{"compound": "diamond-cubic Ge", "space_group": "Fd-3m", "method": "WC", "average volume per atom [Å3/atom]": 23.6, "expt.": "volume = 22.64 Å³/atom (298 K, diffraction)"}
{"compound": "Ga1 In1 Te2", "space_group": "Pm", "system": "neutral v_In (site 3 of 3), 24-atom supercell", "method": "PBEsol", "DOS within ~0.4 eV of EF [states/eV per atom]": 0.360}
{"compound": "Ge2 Si2 Ta1 W1", "space_group": "Cm", "method": "MACE-MPA-0 (machine-learned potential)", "Hill shear modulus [GPa]": 131.7, "Young's modulus E in the Hill approximation [GPa]": 320.8, "highest Γ-point phonon frequency of the simulation cell [cm^-1]": 333.4, "energy of mixing ΔE_mix (reference states: WGeSi and TaGeSi, both in space group Cm) [meV atom⁻¹]": 2.092, "Poisson's ratio (Hill)": 0.218, "polycrystalline longitudinal elastic wave velocity vl [km s⁻¹]": 5.890}
{"compound": "Ge1 Pb1 Sn2", "space_group": "P3m1", "system": "(11-20) surface plane, 9.0 Å thick film", "method": "PBE", "remark": "doubtful", "DOS within ~0.2 eV of EF [states/eV per atom]": 0.313}
{"compound": "wurtzite GeC", "space_group": "P63mc", "system": "neutral Ge interstitial, 48-atom cell, Ge-rich", "method": "r²SCAN+D3(BJ)-ATM", "remark": "doubtful: it includes the strain energy of another functional's geometry", "ΔEf [eV]": 10.84}
{"compound": "HfTiB2", "space_group": "Pmn21", "system": "(100) surface, 9.4 Å film", "method": "PBEsol", "surface energy [J/m²]": 3.20}
{"compound": "WC-type NbN", "system": "(11-20) surface plane, 5.9 Å thick film", "method": "PBE", "surface energy [J/m²]": 2.83}
{"compound": "In4 S1 Se3", "space_group": "C2/m", "system": "2D slab, 2-layer slab", "method": "r²SCAN+D3(BJ)", "mean NN distance [Å]": 2.600, "z_max − z_min of the atomic positions [Å]": 13.73, "average interlayer distance d [Å]": 8.384}
{"compound": "S3 Se1 Sn1 Ti1", "space_group": "P3m1", "method": "PBE0", "calculated max. energy gap near EF [eV]": 1.288, "calculated occupied-unoccupied gap [eV]": 1.288}
{"compound": "Se2 Sn1 Zn1", "space_group": "R3m", "system": "2D slab, 1L", "method": "PBE+D3(BJ)", "remark": "doubtful", "VBM depth below vacuum [eV]": 5.25}
{"compound": "Cl1 Li1", "space_group": "Immm", "system": "Se_Cl, (110)-oriented, in-plane biaxial strain of +1.5%, 1 of 27 sites doped", "method": "PBEsol", "net spin magnetisation per cell [μB]": 1, "largest atomic spin magnetic moment [μB]": 0.327}
{"compound": "Ga5Al3N3Sb4As", "space_group": "P3m1", "method": "SevenNet-0 (machine-learned potential)", "remark": "doubtful: the cell and its end members may not have kept one structure", "energy of mixing ΔE_mix (reference states: Ga5Al3N3As5 and Ga5Al3N3Sb5, both in space group P3m1) [meV atom⁻¹]": -2.645}
{"compound": "Ag5 Cd3 Zn8", "space_group": "Pm-3m", "method": "vdW-DF2", "remark": "doubtful: it includes the strain energy of another functional's geometry", "energy of mixing ΔE_mix (reference states: AgZn and CdZn, both in space group Pm-3m) [meV atom⁻¹]": 2.430}
{"compound": "Cd1 O6 Pb1 Te2", "space_group": "Pm", "method": "MACE-MPA-0 (machine-learned potential)", "average volume per atom [Å3/atom]": 17.4}
{"compound": "PbSnO2", "space_group": "P21/m", "system": "sheet, 2 layers", "method": "rev-vdW-DF2", "VBM depth below vacuum [eV]": 4.40}
{"compound": "Pt2 S1 Se1 Te2", "space_group": "P3m1", "method": "LDA", "remark": "doubtful", "DOS within ~0.4 eV of EF [states/eV per atom]": 0.388}
{"compound": "Ag3 Pt1", "space_group": "Pm-3m", "system": "(111) surface plane, 9.3 Å thick film", "method": "EAM (force field)", "surface energy [J/m²]": 1.24}
{"compound": "Li1 Ni1 O2", "space_group": "I4_1/amd", "system": "(001) surface plane, 4.2 Å thick film", "method": "r2SCAN", "remark": "doubtful: it includes the strain energy of another functional's geometry", "surface energy [J/m²]": 1.55}
{"compound": "Al4 Ta1 Ti1", "space_group": "Imma", "system": "neutral v_Ti, 24-atom supercell", "method": "PBE", "DOS within ~0.4 eV of EF [states/eV per atom]": 0.419}
{"compound": "MnP-type PdSi", "method": "r2SCAN", "DOS within ~0.2 eV of EF [states/eV per atom]": 0.231}
{"compound": "Nb1 Se4 V1", "space_group": "P-6m2", "system": "neutral Va_Se (next to 3 V), 24-atom supercell", "method": "PBE+D3(BJ)", "DOS within ~0.4 eV of EF [states/eV per atom]": 0.630}
{"compound": "NaCrS2", "space_group": "R-3m", "system": "P substituting for S, under -3% of biaxial strain in the (0001) plane, 1 in 14", "method": "PBEsol", "unit cell dimension a [Å]": 3.431, "c lattice constant [Å]": 19.81, "average distance from the impurity site to the 3 nearest atoms [Å]": 2.343, "relative change in volume per atom [%]": 0.459}
{"compound": "rock-salt MnO", "space_group": "Fm-3m", "system": "(001) surface plane, 4.3 Å thick film", "method": "vdW-DF-C09", "remark": "not the ground state", "DOS within ~0.2 eV of EF [states/eV per atom]": 0.363, "spin polarization near the Fermi level [%]": -16.86, "largest atomic spin magnetic moment [μB]": 4.422}
{"compound": "C3 Si2", "space_group": "I-4m2", "system": "B_C (site 4 of 4), site fraction 1/30", "method": "SevenNet-0 (machine-learned potential)", "substitutional energy [eV]": 1.89}
{"compound": "Ga2 S1 Se1", "space_group": "Cm", "system": "2D slab, 2-layer slab", "method": "PBE0@PBE", "remark": "doubtful", "VBM depth below vacuum [eV]": 6.29}
{"compound": "C1 Hf1 N2 Zr2", "space_group": "P3m1", "method": "r2SCAN", "unit cell dimension a [Å]": 3.259, "c lattice constant [Å]": 7.969}
{"compound": "Ge1 N8 Si5", "space_group": "Pm", "system": "neutral Si_i, 28-atom supercell", "method": "r2SCAN", "calculated max. energy gap near EF [eV]": 1.844, "calculated occupied-unoccupied gap [eV]": 1.300}
{"compound": "O6 Se2 Si1", "space_group": "P2_1/c", "system": "(010) surface plane, 6.5 Å thick film", "method": "LDA", "surface energy [J/m²]": 1.18}
{"compound": "Fe2 Ni9 Pt1", "space_group": "P-3m1", "system": "(0001) surface plane, 6.2 Å thick film", "method": "r2SCAN", "remark": "doubtful: it includes the strain energy of another functional's geometry", "surface energy [J/m²]": 2.31}
{"compound": "wurtzite GaN", "system": "(10-10) surface plane, 5.5 Å thick film", "method": "LDA", "calculated electronic band gap [eV]": 1.93, "expt.": "bulk GaN (hexagonal, P63mc): band gap = 3.5 eV (0 K)"}
{"compound": "quartz (SiO2)", "space_group": "P3_221", "method": "PBE", "unit cell dimension a [Å]": 5.029, "c lattice constant [Å]": 5.518, "volumetric mass density [g cm⁻³]": 2.476, "mean NN distance [Å]": 1.625, "average distance between Si and its 4 nearest neighbours [Å]": 1.627, "expt.": "a = 4.913, c = 5.404 Å (quartz (low, below 573 C)), density = 2.65 g/cm³ (α-quartz (low quartz))"}
{"compound": "Cl3 Sc1", "space_group": "R-3", "system": "2D slab, 2-layer slab", "method": "PBE+D3(BJ)", "mean NN distance [Å]": 2.493, "z_max − z_min of the atomic positions [Å]": 8.776, "average interlayer distance d [Å]": 5.929}